Computed values

CNb2Si [No. 194], in the unit cell of Nb2GaC by DFT (PBEsol) => basal-plane ρe-ph at room temperature 17.80 μΩ-cm, ρc (phonon-limited, 300 K) 33.53 μΩ-cm, electron-phonon coupling parameter 0.631, electron MFP at room temperature 4.894 nm
IrY [No. 194], in the unit cell of LaIr by DFT (PBEsol) (remark: doubtful) => density of states within about 0.2 eV of the Fermi energy 0.957 states/eV per atom
CuInSc [No. 216], in the unit cell of ScZnIn by HSE12s => calculated band gap 0.00 eV
AuPtTi6 [No. 200], in the unit cell of Ti6PtIn by DFT-LDA => density of states within about 0.2 eV of the Fermi energy 1.249 states/eV per atom
Au3Te4V [No. 215] by r2SCAN meta-GGA (remark: doubtful) => average electron effective mass 1.45 m0
rhombohedral potassium niobate [No. 160] by r2SCAN meta-GGA => mean κ_lat (T = 300 K) 8.975 W/(m K), κL (⊥ c, 300 K) 9.294 W/(m K), c-axis component of the lattice thermal conductivity tensor at room temperature 8.336 W/(m K), orientation-averaged phonon thermal conductivity at room temperature for isotopically pure material 9.031 W/(m K); vs expt.: KNbO3 (orthorhombic, Amm2): thermal conductivity 4 W/(m K)
1T-HfS2 [P-3m1] by vdW-DF3-opt2 => average volume per atom 21.9 Å³ per atom
Al4Ni5Ta [No. 123] by AM05 => ΔHf -0.59 eV/atom
lithium stannate (Li2SnO3) [No. 15] by DFT-LDA => calculated band gap 2.21 eV
Mg4RbSr [No. 216] by MACE-MPA-0 (machine-learned potential) => vL (polycrystal) 3.946 km/s, vt (polycrystal) 2.248 km/s, Debye temperature (elastic) 230.6 K
PtAu3 [P4/mmm] by PET-OMat-S (machine-learned potential) => ΔHf 0.01 eV/atom
Ta2NbPtS8 [Pmm2] by r2SCAN+D3(BJ) => density of states within about 0.4 eV of the Fermi energy 0.517 states/eV per atom
IORb3 [No. 221] by N12 => average volume per atom 35.0 Å³ per atom
tetragonal CuO2Sr, uniaxial strain ∥ [100]: +0.75% by r2SCAN meta-GGA => average volume per atom 13.2 Å³ per atom
rock salt calcium telluride, under biaxial strain of -1.2% in the (001) plane by GW (G₀W₀@PBE) => calculated band gap 2.68 eV; vs expt.: unstrained CaTe (Fm-3m): optical gap 4.1 eV
Al2Ga2S7Sr2Te [No. 8], uniaxial strain ∥ [100]: -2.4% by PBEsol+D3(BJ) => calculated band gap 2.66 eV
PSe4Y [No. 2] by rVV10 => bulk modulus B 23 GPa
GeMgRb2Te4 [No. 121] by HISS => calculated Eg^dir 2.066 eV, directionally averaged hole effective mass (harmonic mean) 0.693 m0
AgIn2Sn2 [Fmm2] by HSE06 hybrid DFT => density of states within about 0.4 eV of the Fermi energy 0.398 states/eV per atom
HfMg2O4 [No. 12], under biaxial strain of -1.5% in the (100) plane by r2SCAN meta-GGA => lowest zone-centre optic mode frequency (negative when imaginary) 152.0 1/cm, relative permittivity εr (electronic contribution, averaged over directions) 3.201, polarization-averaged long-wavelength refractive index 1.789
GaIn3S2Se2 [No. 8], under 3 GPa pressure by r2SCAN+D3(BJ) (remark: without LO-TO splitting) => highest optical phonon frequency at Γ 304 1/cm
ordered PtS0.75Se1.25 [No. 156] by rVV10 (remark: without LO-TO splitting) => highest optical phonon frequency at Γ 291 1/cm
BCu2InSeTe3 [No. 1] by r2SCAN+SOC (remark: doubtful: it includes the strain energy of another functional's geometry) => ΔH_mix relative to Cu2InBSe4 (I-4) and Cu2InBTe4 (I-4) 12.64 meV atom⁻¹
LiHgBiF6 [P3] by DFT (PBEsol) (remark: without LO-TO splitting) => highest optical phonon frequency at Γ 405 1/cm
C3Ge2Si5 [No. 119], under biaxial strain of +1.6% in the (001) plane by DFT (PBEsol) => a-axis length 3.385 angstrom, c 24.47 angstrom, ρ_calc 3.811 g/cm^3, mean nearest-neighbor separation 2.058 angstrom, shortest C nearest-neighbour distance 1.957 angstrom, longest C bond length in the first coordination shell 1.966 angstrom
vanadium disilicide (VSi2) [No. 70], under biaxial strain of -1.5% in the (100) plane by r2SCAN meta-GGA => lowest zone-centre optic mode frequency (negative when imaginary) 207.4 1/cm
Sc2Si [No. 189] by optB86b-vdW => calculated band gap 0.00 eV
Ga2Hg2Se3Te [No. 160], in the unit cell of In2Ga2Se3Te by rVV10 (remark: without LO-TO splitting) => highest optical phonon frequency at Γ 258 1/cm
TaAu [Cmmm] by HSE06 hybrid DFT => calculated band gap 0.00 eV
Cu2KNaSe2 [No. 164], under biaxial strain of -2% in the (0001) plane by HSE06 hybrid DFT => average volume per atom 21.8 Å³ per atom
thiophosphoryl fluoride (PSF3) [No. 31], under 1.5 GPa pressure by PET-MAD-S 1.6+D3(BJ) (machine-learned potential) => average volume per atom 15.9 Å³ per atom
CuScSe2 [No. 123] by PET-OMat-S (machine-learned potential) => lowest zone-centre optic mode frequency (negative when imaginary) -73.77 1/cm